Calculated properties

Co3Cu (P4/mmm) / HSE06 hybrid DFT / density of states within about 0.2 eV of the Fermi energy: 0.379 states/eV per atom / electron spin polarization in an energy window around EF: -51.79 % / highest spin magnetic moment among all atomic sites: 1.985 μ_B
Li2TiTeO6 (R3), Pb_Li (3-fold site), sublattice concentration 1/8 / AK13 / theoretical width of the largest electronic gap close to EF: 1.268 eV / theoretical E_gap (HOMO-LUMO): 0.000 eV [lab value: undoped Li2TiTeO6 (Pnn2): band gap = 3.67 eV]
CrCo2(001) surface (Cmcm), t_film = 3.9 Å / GGA-PBEsol (remark: doubtful) / specific surface energy: 3.02 J/m^2
Rb2CaNiF6 (Fm-3m), Cu_Ni, sublattice concentration 1/4 / r2SCAN meta-GGA / net magnetic moment of the simulation cell (spin only): 7 μ_B / highest spin magnetic moment among all atomic sites: 1.766 μ_B
CrAl (Imma), (110) surface, 8.6 Å film / GGA-PBEsol (remark: doubtful) / density of states within about 0.2 eV of the Fermi energy: 0.775 states/eV per atom / electron spin polarization in an energy window around EF: 5.37 % / highest spin magnetic moment among all atomic sites: 2.160 μ_B
Cs2YbBr4 (I4/mmm) / r2SCAN meta-GGA / ρ: 4.425 g/cc / average nearest-neighbor distance: 3.050 angstrom / unit-cell parameter a: 5.613 angstrom / c-axis lattice parameter: 18.07 angstrom / ⟨dNN⟩ for Br: 2.830 angstrom
VW2TaS8 (P3m1), neutral vanadium self-interstitial, supercell of 36 atoms / MS-B86bl / density of states within about 0.4 eV of the Fermi energy: 0.429 states/eV per atom / electron spin polarization in an energy window around EF: 2.65 % / net magnetic moment of the simulation cell (spin only): 7.585 μ_B / highest spin magnetic moment among all atomic sites: 2.794 μ_B
CsRbBr2F2 (I4mm) / HSEsol+SOC / effective mass of electrons: 1.17 m₀
BaCaO2 (Pnma), Rb_Ba, sublattice concentration 1/8 / r2SCAN+D3(BJ) (remark: doubtful: the moment doesn't fit the electron count, so bands are partly filled on this k-mesh) / net magnetic moment of the simulation cell (spin only): 0.816 μ_B / highest spin magnetic moment among all atomic sites: 0.195 μ_B
Ca2SiS4 (calcium thiosilicate) (Fddd), Na_Ca, sublattice concentration 1/8 / MS0 (remark: doubtful: it includes the strain energy of another functional's geometry) / substitution energy E_sub: 3.50 eV
InAlPAs (P2221) / PET-OMAD-S (machine-learned potential) / polycrystalline shear modulus in the Voigt-Reuss-Hill approximation: 31.30 GPa / isotropic Young's modulus in the Voigt–Reuss–Hill (VRH) scheme: 81.15 GPa / ν_VRH: 0.296 / theoretical Vickers hardness (Hv, empirical model): 4.727 GPa / polycrystalline longitudinal sound velocity: 5.027 km s⁻¹ / vt (polycrystal): 2.705 km s⁻¹
15R-silicon carbide (R3m), Mo_Si (site 5 of 5), with 2.86% molybdenum / GGA-PBEsol (remark: doubtful) / theoretical width of the largest electronic gap close to EF: 1.149 eV [lab value: undoped SiC (15R, R3m): band gap = 3.0 eV (indirect)]